crystal, symmetry, case, functional, result, expt.
β′-ZnAg, -, -, PBE, elastic stiffness constant C44 54.90 GPa; Poisson's ratio from the Hill-averaged bulk and shear moduli 0.386, C44 54.8 GPa (ultrasonic pulse-echo data of Matsuo 1980)
CaSnO3, Pm-3m, on the lattice of SrSnO3, PBE, Poisson's ratio from the Hill-averaged bulk and shear moduli 0.248; isotropic aggregate VP 6.788 km s⁻¹; aggregate shear-wave velocity VS 3.931 km s⁻¹; Debye temperature from elastic wave velocities 540.2 K, "unstrained CaSnO3 (orthorhombic, Pnma): longitudinal speed of sound 6.97 km/s (polycrystal); unstrained CaSnO3 (perovskite structure, Pnma): transverse speed of sound 3.87 km/s (polycrystal)"